Relaxed structures from a DFT study of interstitial Ag in YOF (R-3m)

They can include metastable forms and reference structures, such as a clean host or a free molecule. Learned potentials proposed many of the starting structures, and made any amorphous part.

A periodic cell (AgF44O44Y44, charge +4, atomic moments summing to 0.9 μB), relaxed in r2SCAN:
133
Lattice="-1.8981 -1.0959 12.5995 -11.3886 2.1917 -6.2998 3.7962 -10.9587 -6.2998" pbc="T T T"
O -7.581 -8.764 -10.297
O -5.695 -7.663 -8.607
O -7.604 -4.386 -8.603
Y -3.829 -8.717 -8.052
Y -5.709 -5.49 -8.071
Y -7.579 -8.76 -8.034
F -1.823 -9.852 -7.025
F -3.814 -6.575 -6.99
F -9.483 -3.283 -6.978
F -7.548 -6.554 -6.945
F -7.601 -8.759 -5.591
F -3.754 -8.763 -5.628
F 0.018 -8.767 -5.61
F -9.468 -5.464 -5.577
F -1.973 -5.49 -5.575
F -7.616 -2.164 -5.62
F -9.498 1.091 -5.623
F -5.611 -5.445 -5.546
Y -5.853 -3.315 -4.782
Y -5.673 -9.875 -4.587
Y -3.787 -6.672 -4.586
Y -7.587 -6.583 -4.563
Y -9.53 -3.278 -4.552
Y -7.664 0.046 -4.589
Y -1.873 -9.863 -4.536
Y 1.913 -9.852 -4.529
Y 0.032 -6.625 -4.548
O -5.681 -7.68 -4.021
O -1.892 -7.677 -3.997
O 1.899 -7.679 -3.993
O -7.569 -4.352 -3.959
O -3.769 -4.092 -3.961
O -9.487 -1.092 -3.995
O -5.663 -1.105 -4.046
Ag -3.796 -2.191 -3.15
O -5.695 -9.857 -2.306
O -1.879 -9.855 -2.294
O 1.918 -9.856 -2.275
O -7.601 -6.576 -2.297
O 0.014 -6.589 -2.272
O -3.789 -6.545 -2.33
O -9.515 -3.287 -2.275
O -1.93 -3.278 -2.253
O -5.454 -3.112 -2.338
O -3.823 -0.291 -2.338
O -11.388 0.002 -2.283
O -7.622 0.029 -2.296
Y -9.495 -7.663 -1.736
Y -5.708 -7.697 -1.744
Y -1.87 -7.705 -1.72
Y 1.921 -7.678 -1.712
Y -7.684 -4.427 -1.705
Y 0.072 -4.429 -1.712
Y -9.535 -1.089 -1.724
Y -5.877 -0.981 -1.556
Y -3.748 -4.54 -1.514
Y -1.739 -1.068 -1.518
F -7.615 -8.782 -0.723
F -3.796 -8.741 -0.71
F -9.481 -5.487 -0.708
F -1.872 -5.501 -0.667
F -5.718 -5.392 -0.747
F -7.556 -2.25 -0.74
F 0.024 -2.218 -0.679
F -9.489 1.112 -0.677
F 0.01 -8.805 -0.641
F -3.72 -2.233 -0.54
F -9.534 -7.693 0.645
F -5.703 -7.634 0.641
F 0.023 -11.046 0.747
F -1.898 -7.697 0.709
F -3.795 -4.455 0.731
F -7.608 -4.385 0.677
F 0.006 -4.391 0.691
F -9.454 -1.115 0.66
F -5.724 -1.07 0.693
F -1.835 -1.065 0.729
Y -7.615 -8.76 1.712
Y -3.825 -8.732 1.721
Y 0.015 -8.741 1.744
Y -9.505 -5.487 1.734
Y -5.724 -5.481 1.748
Y -11.344 -2.199 1.723
Y -1.891 -5.493 1.773
Y -7.596 -2.202 1.752
Y -3.791 -2.197 1.772
Y 0.007 -2.192 1.767
O -1.905 -9.893 2.329
O 1.907 -9.861 2.296
O -5.708 -9.849 2.271
O -7.613 -6.582 2.274
O -3.815 -6.582 2.294
O 0.001 -6.58 2.306
O -9.491 -3.29 2.283
O -5.696 -3.283 2.265
O -1.895 -3.29 2.296
O -11.364 -0.001 2.275
O -7.584 0.008 2.281
O -3.779 -0.008 2.296
O -3.803 -8.761 3.997
O -0.013 -8.758 4.02
O -5.712 -5.472 4.003
O -1.907 -5.487 4.019
O -11.392 -2.195 3.994
O -7.595 -2.189 4.003
O -3.795 -2.197 4.035
Y -3.821 -6.575 4.536
Y -9.498 -3.288 4.532
Y -5.699 -3.282 4.528
Y -1.894 -3.277 4.548
Y -7.6 0.014 4.526
Y -1.907 -9.767 4.585
Y -0.021 -6.563 4.587
Y -11.349 -0.009 4.551
Y -3.767 0.002 4.551
F -0.083 -10.993 5.547
F -1.94 -7.676 5.628
F -7.656 -4.415 5.571
F -3.767 -4.41 5.606
F -0.036 -4.364 5.64
F -9.496 -1.089 5.608
F -1.882 -1.094 5.622
F -5.697 -1.024 5.568
F -5.77 -3.245 6.839
F -0.003 -6.591 6.977
F -1.934 -3.229 7.039
F -7.62 0.022 6.967
Y -5.743 -0.939 7.813
Y -3.614 -4.498 7.855
Y -1.807 -1.052 8.004
O -1.869 -5.508 8.595
O -4.037 -2.368 8.637
O -1.921 -1.127 10.259

A periodic cell (AgF44O44Y44, charge +4, atomic moments summing to 0.9 μB), relaxed in r2SCAN:
133
Lattice="-1.8981 -1.0959 12.5995 -11.3886 2.1917 -6.2998 3.7962 -10.9587 -6.2998" pbc="T T T"
O -7.599 -8.777 -10.316
O -5.685 -7.719 -8.631
O -7.571 -4.375 -8.395
Y -5.574 -5.622 -8.114
Y -7.603 -8.799 -8.046
Y -3.787 -8.817 -8.033
F -1.887 -9.839 -6.955
F -9.5 -3.199 -7.011
F -3.822 -6.773 -6.881
F -7.541 -6.633 -6.936
Ag -7.553 -4.334 -6.306
F -5.534 -5.245 -5.78
F -9.556 -5.477 -5.655
F -7.62 -8.815 -5.583
F 0.016 -8.778 -5.555
F -1.916 -5.462 -5.616
F -7.632 -2.121 -5.601
F -9.462 1.097 -5.631
F -3.8 -9.195 -5.33
Y 1.911 -9.894 -4.575
Y -0.008 -6.548 -4.574
Y -1.779 -9.839 -4.544
Y -7.662 -6.729 -4.526
Y -3.772 -6.558 -4.535
Y -9.638 -3.205 -4.503
Y -5.546 -3.185 -4.482
Y -7.608 0.007 -4.531
O -7.578 -4.397 -4.196
O -5.714 -7.638 -4.064
O -1.896 -7.657 -4.025
O 1.924 -7.66 -3.99
O -3.767 -4.382 -3.956
O -9.527 -1.067 -3.982
O -5.676 -1.057 -3.985
O 1.878 -9.883 -2.295
O -5.678 -9.8 -2.297
O -1.946 -9.834 -2.293
O -7.626 -6.553 -2.323
O -3.811 -6.575 -2.288
O -0.021 -6.567 -2.293
O -9.472 -3.306 -2.309
O -5.715 -3.292 -2.308
O -1.909 -3.274 -2.262
O -11.4 0.003 -2.283
O -7.595 -0.022 -2.271
O -3.797 0.003 -2.269
Y 1.76 -7.751 -1.787
Y -7.596 -4.403 -1.768
Y -9.538 -7.686 -1.72
Y -5.712 -7.62 -1.726
Y -1.91 -7.628 -1.719
Y -3.789 -4.386 -1.691
Y -0.034 -4.355 -1.729
Y -9.51 -1.071 -1.727
Y -5.682 -1.063 -1.717
Y -1.908 -1.092 -1.712
F -7.597 -2.24 -0.76
F -0.038 -8.789 -0.708
F -7.6 -8.74 -0.704
F -9.504 -5.487 -0.672
F -5.701 -5.479 -0.695
F -1.914 -5.468 -0.674
F -3.86 -2.194 -0.652
F 0.012 -2.182 -0.673
F -9.504 1.121 -0.669
F -3.818 -8.664 -0.608
F -7.59 -4.47 0.597
F -0.066 -10.977 0.66
F -9.498 -7.687 0.684
F -5.727 -7.664 0.712
F -1.897 -7.665 0.701
F -3.834 -4.388 0.716
F -0.027 -4.377 0.696
F -9.425 -1.078 0.703
F -5.801 -1.062 0.72
F -1.926 -1.107 0.687
Y -7.581 -2.393 1.473
Y -7.594 -8.806 1.704
Y -0.047 -8.764 1.747
Y -9.511 -5.53 1.663
Y -5.675 -5.525 1.743
Y -11.428 -2.179 1.694
Y -3.8 -2.205 1.741
Y -0.032 -2.181 1.727
Y -3.8 -8.745 1.803
Y -1.928 -5.478 1.752
Y -9.604 1.089 1.755
O -5.695 -9.872 2.318
O -1.906 -9.854 2.323
O 1.847 -9.893 2.289
O -7.629 -6.569 2.297
O -3.803 -6.571 2.325
O -0.034 -6.566 2.316
O -9.468 -3.358 2.276
O -5.756 -3.334 2.331
O -1.917 -3.288 2.297
O -11.428 -0.005 2.299
O -3.787 -0.028 2.307
O -7.661 -0.482 2.652
O -7.698 -1.663 3.615
O -3.805 -8.767 4.042
O -0.008 -8.762 4.017
O -1.898 -5.483 4.04
O -3.787 -2.195 4.009
O -11.419 -2.134 3.971
O -5.677 -5.535 4.065
Y -9.573 -3.091 4.448
Y -1.898 -9.863 4.587
Y -3.755 -6.598 4.607
Y -0.016 -6.588 4.584
Y -5.562 -3.331 4.582
Y -1.882 -3.291 4.57
Y -11.427 0.049 4.575
Y -3.814 -0.023 4.579
Y -7.599 0.228 4.827
F -7.611 -3.837 5.383
F -0.013 -10.955 5.633
F -1.892 -7.691 5.644
F -3.795 -4.369 5.609
F 0.038 -4.376 5.621
F -5.817 -1.165 5.58
F -9.427 -1.077 5.603
F -1.92 -1.091 5.621
F -0.005 -6.57 6.994
F -5.664 -3.315 7.003
F -1.901 -3.3 6.98
F -7.592 0.047 7.063
Y -1.955 -1.124 8.031
Y -3.781 -4.381 8.058
Y -5.679 -1.072 8.066
O -1.896 -5.471 8.601
O -3.814 -2.2 8.607
O -1.919 -1.092 10.317

A periodic cell (AgF22O22Y22, charge +2, atomic moments summing to 0.9 μB), relaxed in r2SCAN with forces of up to 0.14 eV/Å left:
67
Lattice="7.5924 -6.5752 0 -7.5924 -2.1917 6.2998 -1.8981 -7.6711 -6.2998" pbc="T T T"
F -0.012 -8.784 -5.744
Y 2.071 -9.983 -4.679
Y 3.808 -13.208 -4.578
O -1.914 -7.691 -4.066
O 3.856 -11.025 -4.022
O 0.043 -10.855 -3.99
O 1.842 -7.79 -3.994
Ag 0.022 -8.822 -3.15
O 0.013 -13.177 -2.313
O -5.666 -9.923 -2.289
O 5.726 -9.909 -2.3
O -1.797 -9.839 -2.313
O 0.009 -6.766 -2.315
O -3.804 -6.599 -2.277
O 1.961 -9.931 -2.233
Y -3.766 -11.002 -1.754
Y -5.682 -7.733 -1.754
Y 5.736 -7.709 -1.753
Y 3.83 -10.991 -1.721
Y 0.033 -4.431 -1.747
Y 0.068 -11.124 -1.569
Y 2.057 -7.699 -1.586
Y -2.017 -7.642 -1.621
F -5.617 -12.112 -0.69
F -1.884 -12.055 -0.703
F -7.565 -8.755 -0.725
F -3.782 -8.833 -0.698
F 3.85 -8.81 -0.66
F -1.822 -5.518 -0.692
F 1.893 -5.538 -0.706
F -0.013 -2.275 -0.722
F 1.915 -12.153 -0.645
F 0.035 -8.843 -0.56
F -1.867 -14.238 0.636
F 0.026 -11.066 0.723
F -3.763 -10.984 0.698
F -5.661 -7.757 0.703
F -1.931 -7.701 0.689
F 1.954 -7.68 0.711
F 5.688 -7.712 0.657
F -3.758 -4.448 0.677
F 0.057 -4.409 0.704
F 3.773 -4.43 0.691
Y -7.616 -8.697 1.574
Y -0.113 -2.247 1.577
Y -3.778 -8.81 1.745
Y 0.025 -8.812 1.742
Y 3.8 -8.817 1.748
Y -1.882 -5.533 1.741
Y 1.911 -5.523 1.745
Y -1.862 -12.083 1.75
Y -5.643 -5.52 1.753
O -1.877 -9.893 2.285
O 1.919 -9.91 2.274
O -7.56 -6.638 2.312
O -3.771 -6.632 2.306
O 0.023 -6.621 2.276
O 3.808 -6.619 2.296
O -1.876 -3.325 2.29
O -3.771 -8.817 4.001
O 0.026 -8.808 4.022
O -5.671 -5.523 4.019
O -1.875 -5.51 3.995
Y -0.004 -6.625 4.544
Y -3.766 -6.608 4.557
Y -5.671 -3.331 4.554
F -1.893 -7.697 5.617

A periodic cell (AgF22O22Y22, charge -1), relaxed in r2SCAN with forces of up to 0.10 eV/Å left:
67
Lattice="7.5924 -6.5752 0 -7.5924 -2.1917 6.2998 -1.8981 -7.6711 -6.2998" pbc="T T T"
F 0.028 -8.739 -5.543
Y 3.774 -13.124 -4.536
Y -1.895 -9.856 -4.515
Y 1.869 -9.857 -4.546
O -0.003 -10.952 -3.969
O 3.748 -10.944 -4.037
O -1.901 -7.67 -3.976
O 1.895 -7.657 -3.995
O 5.685 -9.873 -2.497
O -0.03 -13.158 -2.267
O 1.873 -9.86 -2.289
O -3.823 -6.568 -2.291
O -0.017 -6.564 -2.31
O -1.884 -9.87 -2.235
O -5.715 -9.831 -2.223
Y 3.754 -10.962 -1.759
Y 5.681 -7.65 -1.753
Y 1.87 -7.641 -1.751
Y -0.001 -4.396 -1.756
Y -0.004 -10.959 -1.719
Y -5.712 -7.658 -1.705
Y -1.906 -7.691 -1.734
Y -3.814 -10.955 -1.647
F -5.727 -12.052 -0.651
F -1.911 -12.055 -0.685
F 1.839 -12.083 -0.721
F -7.626 -8.76 -0.654
F -3.789 -8.747 -0.665
F 0.007 -8.734 -0.674
F 3.589 -8.61 -0.698
F -1.919 -5.728 -0.674
F 1.938 -5.527 -0.734
F 0.186 -2.058 -0.685
Ag -1.918 -3.305 0.019
F -1.933 -14.258 0.695
F -3.817 -10.942 0.72
F 0.001 -10.942 0.683
F -5.688 -7.676 0.69
F 5.679 -7.449 0.747
F 0.216 -4.503 0.711
F -4.067 -4.435 0.705
F 3.756 -4.398 0.7
F -1.9 -7.715 0.758
F 1.841 -7.637 0.777
Y -1.914 -12.052 1.681
Y -7.605 -8.771 1.74
Y -3.792 -8.753 1.747
Y -0.014 -8.752 1.757
Y 3.761 -8.753 1.794
Y -5.732 -5.486 1.765
Y -1.911 -5.5 1.802
Y 1.901 -5.499 1.785
O -1.901 -9.857 2.274
O 1.867 -9.847 2.347
O -7.602 -6.595 2.252
O -3.811 -6.568 2.308
O -0.036 -6.571 2.345
O 3.783 -6.574 2.343
O -1.919 -3.279 2.532
O -3.786 -8.75 3.978
O -0.025 -8.745 4.016
O -5.707 -5.49 4.01
O -1.925 -5.488 4.074
Y -3.813 -6.582 4.581
Y -0.035 -6.579 4.59
Y -5.693 -3.266 4.575
F -1.929 -7.641 5.6

A periodic cell (AgF22O22Y22, charge +5), relaxed in r2SCAN with forces of up to 0.61 eV/Å left:
67
Lattice="7.5924 -6.5752 0 -7.5924 -2.1917 6.2998 -1.8981 -7.6711 -6.2998" pbc="T T T"
F 0.089 -8.792 -5.617
Y 1.952 -9.886 -4.566
Y -1.733 -9.831 -4.626
Y 3.975 -13.068 -4.539
O -1.833 -7.679 -4.079
O 0.039 -10.979 -4.026
O 3.844 -10.967 -4.029
O 1.983 -7.685 -3.986
O -1.934 -9.884 -2.383
O -3.824 -6.631 -2.367
O 0.087 -13.211 -2.345
O 1.908 -9.926 -2.318
O 5.727 -9.919 -2.299
O -5.623 -9.77 -2.336
O 0.015 -6.61 -2.335
O 3.827 -6.558 -2.06
Y 3.799 -10.996 -1.769
Y 1.762 -7.795 -1.791
Y 5.88 -7.817 -1.796
Y -1.861 -7.711 -1.821
Y 0.031 -4.423 -1.779
Y 0.005 -10.994 -1.744
Y -5.658 -7.642 -1.629
Y -3.735 -10.77 -1.507
F -1.953 -12.137 -0.775
F -0.014 -8.841 -0.761
F -1.895 -5.577 -0.808
F 1.921 -12.06 -0.68
F -5.596 -12.046 -0.715
F -7.553 -8.791 -0.707
F 3.791 -8.742 -0.66
F 0.099 -2.223 -0.705
F -3.767 -8.705 -0.618
F 1.847 -5.453 -0.643
Ag 3.846 -6.575 -0.034
F -1.834 -7.814 0.607
F -3.703 -4.411 0.636
F 3.819 -4.426 0.6
F -1.816 -14.256 0.668
F -3.736 -10.958 0.729
F -0.029 -10.989 0.658
F -5.674 -7.699 0.663
F 1.861 -7.737 0.673
F -0.127 -4.355 0.732
F -1.86 -1.433 0.785
Y -1.887 -5.738 1.429
Y -1.846 -12.09 1.716
Y -7.525 -8.765 1.709
Y -3.767 -8.813 1.712
Y 0.015 -8.834 1.726
Y -5.707 -5.519 1.685
Y 1.726 -5.432 1.764
Y -3.839 -2.41 1.803
O 3.815 -6.619 1.979
O -1.902 -9.875 2.342
O 1.909 -9.925 2.29
O -3.754 -6.671 2.263
O -7.551 -6.593 2.279
O -0.059 -6.629 2.326
O -2.049 -3.873 2.673
O -1.992 -5.019 3.615
O 0.072 -8.814 4.014
O -5.67 -5.481 3.968
Y -3.816 -6.386 4.44
Y 0.155 -6.653 4.577
Y -5.647 -3.303 4.574
F -1.845 -7.402 5.472

A periodic cell (AgF22O22Y22, charge -1), relaxed in r2SCAN with forces of up to 0.17 eV/Å left:
67
Lattice="7.5924 -6.5752 0 -7.5924 -2.1917 6.2998 -1.8981 -7.6711 -6.2998" pbc="T T T"
F -0.004 -8.534 -5.584
Y 3.806 -13.174 -4.531
Y 1.918 -9.861 -4.529
Y -1.916 -9.847 -4.527
O 3.805 -10.958 -3.99
O -1.903 -7.677 -3.975
O 1.908 -7.677 -3.996
O -0.005 -10.95 -3.797
O -0.017 -13.158 -2.254
O -5.702 -9.851 -2.303
O 1.925 -9.875 -2.253
O 5.681 -9.868 -2.313
O -3.813 -6.588 -2.282
O -0.015 -6.574 -2.308
O -1.905 -9.839 -2.242
Y 1.905 -7.694 -1.751
Y 5.68 -7.652 -1.771
Y -0.024 -4.389 -1.774
Y -0.003 -10.96 -1.662
Y 3.807 -10.963 -1.737
Y -3.782 -10.945 -1.749
Y -5.717 -7.68 -1.732
Y -1.902 -7.664 -1.724
F -1.919 -12.064 -0.671
F 1.9 -12.066 -0.702
F -5.485 -11.941 -0.71
F -3.817 -8.767 -0.673
F 0.019 -8.752 -0.68
F -7.608 -8.738 -0.731
F 3.818 -8.747 -0.687
F 1.896 -5.717 -0.718
F -1.94 -5.505 -0.742
F -0.217 -2.067 -0.706
Ag 1.896 -3.291 -0.001
F -1.924 -14.271 0.684
F -0.007 -10.952 0.699
F -3.758 -10.938 0.739
F -5.718 -7.69 0.676
F -1.882 -7.675 0.67
F 1.909 -7.706 0.728
F -0.215 -4.5 0.707
F 4.011 -4.513 0.702
F -3.78 -4.378 0.667
F 5.648 -7.632 0.755
Y -1.913 -12.054 1.734
Y -3.796 -8.778 1.72
Y 0.019 -8.762 1.729
Y 3.794 -8.753 1.736
Y -7.604 -8.748 1.747
Y -5.696 -5.483 1.659
Y -1.917 -5.497 1.746
Y 1.891 -5.502 1.773
O -7.625 -6.568 2.249
O -3.794 -6.603 2.239
O -1.886 -9.854 2.279
O 1.911 -9.86 2.251
O 0.004 -6.591 2.301
O 3.769 -6.578 2.327
O -1.907 -3.276 2.311
O -5.693 -5.492 3.793
O -3.796 -8.765 3.973
O 0.023 -8.769 3.97
O -1.894 -5.495 3.986
Y -3.783 -6.596 4.524
Y -5.691 -3.27 4.524
Y -0.002 -6.593 4.561
F -1.855 -7.715 5.542

A periodic cell (AgF22O22Y22, charge +2, atomic moments summing to 0.9 μB), relaxed in r2SCAN:
67
Lattice="7.5924 -6.5752 0 -7.5924 -2.1917 6.2998 -1.8981 -7.6711 -6.2998" pbc="T T T"
F -0.015 -8.76 -5.633
Y 1.786 -9.875 -4.72
Y 3.798 -13.138 -4.542
Y -1.904 -9.86 -4.54
O 1.869 -7.631 -4.054
O 0.02 -10.938 -3.991
O 3.823 -10.851 -3.987
O -1.895 -7.663 -3.991
Ag 3.807 -8.758 -3.142
O 0.008 -13.128 -2.296
O -5.682 -9.853 -2.273
O -1.881 -9.873 -2.278
O 2.021 -9.766 -2.311
O -3.791 -6.562 -2.291
O -0.027 -6.543 -2.271
O 5.744 -9.883 -2.231
Y -3.787 -10.952 -1.736
Y 0.015 -10.953 -1.743
Y -5.712 -7.67 -1.747
Y -1.897 -7.686 -1.741
Y 0.021 -4.358 -1.715
Y 3.86 -11.077 -1.573
Y 1.769 -7.567 -1.617
Y 5.828 -7.64 -1.565
F -5.722 -12.08 -0.712
F -1.831 -12.064 -0.685
F 1.896 -11.991 -0.701
F 0.016 -8.781 -0.697
F -7.598 -8.748 -0.683
F -3.787 -8.715 -0.708
F 1.937 -5.457 -0.683
F 0.036 -2.18 -0.651
F 3.837 -8.762 -0.558
F -1.89 -5.525 -0.629
F -3.815 -10.946 0.573
F -5.682 -7.606 0.643
F -1.917 -14.25 0.696
F 0.004 -10.926 0.712
F -1.876 -7.715 0.714
F 1.852 -7.644 0.698
F 5.743 -7.627 0.727
F -3.786 -4.418 0.721
F 0.027 -4.385 0.697
F 3.822 -4.365 0.698
Y -1.749 -12.14 1.632
Y -3.839 -8.63 1.587
Y -7.593 -8.775 1.729
Y 3.807 -8.757 1.75
Y 0.005 -8.755 1.757
Y -1.86 -5.463 1.761
Y 1.904 -5.477 1.75
Y -5.676 -5.447 1.755
O -2 -9.941 2.326
O 1.901 -9.835 2.292
O -7.546 -6.589 2.286
O -3.781 -6.57 2.305
O 0.012 -6.58 2.311
O 3.805 -6.565 2.287
O -1.89 -3.28 2.287
O -3.802 -8.856 4.003
O 0.001 -8.77 4.006
O -5.678 -5.469 4.006
O -1.887 -5.472 4.027
Y -3.778 -6.57 4.557
Y 0.015 -6.559 4.564
Y -5.668 -3.273 4.554
F -1.904 -7.672 5.617

A periodic cell (AgF44O44Y44, charge +1), relaxed in r2SCAN with forces of up to 0.11 eV/Å left:
133
Lattice="-1.8981 -1.0959 12.5995 -11.3886 2.1917 -6.2998 3.7962 -10.9587 -6.2998" pbc="T T T"
O -7.596 -8.765 -10.312
O -5.679 -7.691 -8.616
O -7.592 -4.385 -8.534
Y -5.594 -5.539 -8.104
Y -7.596 -8.788 -8.042
Y -3.781 -8.777 -8.035
F -1.896 -9.861 -6.985
F -7.593 -6.686 -6.985
F -3.767 -6.591 -7.015
F -9.584 -3.23 -6.982
Ag -7.592 -4.384 -6.301
F -7.594 -8.798 -5.589
F -3.801 -8.762 -5.617
F 0.001 -8.764 -5.615
F -9.589 -5.531 -5.618
F -5.597 -5.532 -5.621
F -1.902 -5.478 -5.615
F -7.59 -2.082 -5.613
F -9.488 1.094 -5.612
Y -5.688 -9.876 -4.565
Y -1.901 -9.863 -4.572
Y 1.892 -9.878 -4.587
Y -3.781 -6.586 -4.559
Y -0.016 -6.569 -4.586
Y -7.589 0.021 -4.559
Y -7.595 -6.692 -4.497
Y -9.59 -3.228 -4.498
Y -5.592 -3.228 -4.499
O -7.592 -4.383 -4.067
O -5.688 -7.689 -3.986
O -1.897 -7.675 -4.012
O 1.896 -7.671 -4.021
O -3.771 -4.379 -3.986
O -9.506 -1.076 -3.985
O -5.675 -1.075 -3.985
O -5.693 -9.858 -2.293
O -1.903 -9.864 -2.302
O 1.88 -9.882 -2.317
O -7.595 -6.574 -2.277
O -3.798 -6.575 -2.289
O -0.025 -6.578 -2.315
O -9.49 -3.288 -2.278
O -5.693 -3.287 -2.281
O -1.899 -3.282 -2.289
O -11.394 -0.006 -2.289
O -7.589 -0.001 -2.289
O -3.789 0.004 -2.283
Y 1.796 -7.73 -1.803
Y -9.506 -7.678 -1.711
Y -5.683 -7.678 -1.714
Y -1.913 -7.676 -1.734
Y -7.591 -4.382 -1.73
Y -3.78 -4.389 -1.716
Y -0.015 -4.371 -1.742
Y -9.491 -1.079 -1.715
Y -5.687 -1.08 -1.715
Y -1.895 -1.095 -1.729
F -7.593 -8.764 -0.686
F -3.795 -8.765 -0.683
F -0.03 -8.784 -0.713
F -9.488 -5.476 -0.672
F -5.695 -5.475 -0.693
F -1.894 -5.48 -0.686
F -7.591 -2.194 -0.693
F -3.797 -2.195 -0.686
F 0.005 -2.196 -0.684
F -9.493 1.098 -0.688
F 0.002 -10.954 0.688
F -9.491 -7.668 0.692
F -5.695 -7.668 0.685
F -1.892 -7.671 0.687
F -7.593 -4.385 0.672
F -3.796 -4.385 0.684
F -0.03 -4.368 0.714
F -9.489 -1.099 0.685
F -5.697 -1.096 0.681
F -1.9 -1.097 0.683
Y -7.591 -8.783 1.713
Y -3.791 -8.767 1.732
Y -0.017 -8.774 1.745
Y -9.491 -5.48 1.729
Y -5.681 -5.474 1.71
Y -1.915 -5.476 1.738
Y -11.399 -2.183 1.713
Y -7.577 -2.184 1.71
Y -3.796 -2.19 1.728
Y -0.014 -2.181 1.734
O -5.688 -9.856 2.288
O -1.9 -9.864 2.297
O 1.887 -9.884 2.317
O -7.592 -6.574 2.276
O -3.795 -6.577 2.285
O -0.023 -6.569 2.319
O -9.488 -3.289 2.276
O -5.693 -3.289 2.282
O -1.908 -3.284 2.297
O -11.39 -0.004 2.292
O -7.591 0.001 2.282
O -3.803 -0.004 2.281
O -3.787 -8.77 4.002
O 0 -8.765 4.017
O -5.671 -5.484 3.981
O -1.899 -5.477 4.014
O -11.394 -2.172 3.985
O -7.581 -2.169 3.981
O -3.795 -2.19 4.002
Y -9.488 -3.171 4.497
Y -1.898 -9.864 4.571
Y -3.78 -6.578 4.561
Y -0.012 -6.58 4.589
Y -5.677 -3.279 4.553
Y -1.903 -3.286 4.566
Y -11.395 0.014 4.564
Y -7.586 0.016 4.562
Y -3.81 -0.014 4.561
F 0.002 -10.958 5.618
F -1.898 -7.669 5.615
F -3.802 -4.383 5.612
F 0.001 -4.385 5.613
F -7.497 -4.327 5.614
F -9.488 -1.066 5.589
F -5.695 -1.099 5.611
F -1.901 -1.092 5.612
F 0.001 -6.577 6.991
F -5.665 -3.27 7.011
F -1.899 -3.287 6.981
F -7.589 -0.002 6.986
Y -3.781 -4.378 8.032
Y -5.68 -1.081 8.037
Y -1.904 -1.111 8.036
O -1.896 -5.478 8.587
O -3.79 -2.19 8.6
O -1.899 -1.095 10.316

A periodic cell (AgF44O44Y44, charge +3, atomic moments summing to 1.8 μB), relaxed in r2SCAN with forces of up to 0.11 eV/Å left:
133
Lattice="-1.8981 -1.0959 12.5995 -11.3886 2.1917 -6.2998 3.7962 -10.9587 -6.2998" pbc="T T T"
O -7.584 -8.766 -10.299
O -5.691 -7.668 -8.601
O -7.6 -4.384 -8.599
Y -5.707 -5.492 -8.062
Y -7.584 -8.76 -8.031
Y -3.817 -8.731 -8.041
F -1.873 -9.85 -6.998
F -7.572 -6.569 -6.965
F -3.797 -6.574 -6.986
F -9.486 -3.271 -6.977
F -7.601 -8.773 -5.597
F -3.775 -8.754 -5.614
F 0.001 -8.768 -5.612
F -9.481 -5.468 -5.594
F -5.665 -5.484 -5.591
F -1.924 -5.492 -5.6
F -7.587 -2.163 -5.6
F -9.494 1.079 -5.621
Y -5.831 -3.363 -4.739
Y -5.682 -9.87 -4.582
Y -7.597 -6.601 -4.569
Y -3.791 -6.629 -4.573
Y 0.021 -6.611 -4.557
Y -9.525 -3.278 -4.557
Y -7.639 0.031 -4.577
Y -1.89 -9.854 -4.538
Y 1.91 -9.85 -4.536
O -5.685 -7.677 -4.01
O -1.897 -7.666 -3.994
O 1.895 -7.674 -3.998
O -7.595 -4.38 -3.991
O -3.795 -4.261 -4.002
O -5.588 -1.153 -4.005
O -9.485 -1.09 -3.998
Ag -3.796 -2.191 -3.149
O -5.698 -9.867 -2.302
O -1.884 -9.858 -2.293
O 1.911 -9.857 -2.281
O -7.594 -6.569 -2.295
O -3.795 -6.584 -2.297
O 0.012 -6.577 -2.278
O -9.494 -3.287 -2.283
O -5.584 -3.221 -2.291
O -2.003 -3.229 -2.294
O -3.796 -0.122 -2.297
O -11.386 0.002 -2.287
O -7.596 0.009 -2.304
Y -5.713 -7.705 -1.735
Y -1.871 -7.703 -1.72
Y 1.916 -7.673 -1.719
Y -9.485 -7.644 -1.73
Y -7.636 -4.401 -1.719
Y 0.047 -4.414 -1.722
Y -9.523 -1.095 -1.724
Y -3.796 -4.544 -1.558
Y -5.832 -1.009 -1.561
Y -1.76 -1.019 -1.56
F -7.602 -8.777 -0.704
F -3.795 -8.776 -0.69
F 0.006 -8.779 -0.666
F -9.481 -5.473 -0.7
F -5.714 -5.46 -0.705
F -1.878 -5.464 -0.695
F -7.582 -2.211 -0.701
F -0.004 -2.219 -0.699
F -9.479 1.1 -0.686
F -3.788 -2.19 -0.566
F 0.021 -10.976 0.705
F -9.511 -7.677 0.665
F -5.7 -7.657 0.667
F -1.899 -7.661 0.691
F -7.599 -4.382 0.676
F -3.794 -4.432 0.713
F -0.001 -4.384 0.689
F -9.476 -1.104 0.678
F -5.729 -1.064 0.712
F -1.852 -1.071 0.712
Y -7.611 -8.764 1.719
Y -3.823 -8.734 1.721
Y 0.019 -8.732 1.736
Y -9.499 -5.486 1.732
Y -11.356 -2.192 1.725
Y -5.718 -5.481 1.75
Y -1.893 -5.485 1.766
Y -7.598 -2.199 1.754
Y -3.796 -2.191 1.764
Y 0.008 -2.189 1.76
O -5.706 -9.86 2.279
O -1.9 -9.853 2.299
O 1.901 -9.868 2.296
O -7.605 -6.581 2.282
O -3.81 -6.579 2.294
O 0.003 -6.57 2.304
O -9.493 -3.289 2.288
O -5.694 -3.285 2.271
O -1.898 -3.283 2.291
O -11.384 0 2.284
O -7.594 0.006 2.293
O -3.785 -0.001 2.293
O -3.797 -8.772 3.995
O -0.009 -8.76 4.011
O -5.706 -5.478 4.007
O -1.896 -5.484 4.009
O -11.394 -2.197 3.999
O -7.592 -2.196 4.01
O -3.797 -2.194 4.03
Y -3.805 -6.583 4.539
Y -9.498 -3.29 4.541
Y -5.694 -3.288 4.537
Y -1.892 -3.279 4.547
Y -7.597 0.006 4.535
Y -1.903 -9.808 4.575
Y -0.011 -6.567 4.583
Y -11.354 -0.009 4.558
Y -3.772 0.003 4.551
F -0.029 -10.953 5.592
F -1.92 -7.684 5.615
F -7.638 -4.408 5.588
F -3.762 -4.415 5.589
F -0.013 -4.374 5.623
F -9.49 -1.095 5.611
F -1.89 -1.096 5.624
F -5.697 -1.046 5.588
F -5.701 -3.289 6.867
F -0.012 -6.579 6.987
F -1.908 -3.268 7.001
F -7.613 -0.014 6.997
Y -3.658 -4.47 7.862
Y -5.694 -0.934 7.859
Y -1.854 -1.078 8.02
O -1.895 -5.487 8.604
O -3.906 -2.257 8.592
O -1.895 -1.098 10.292
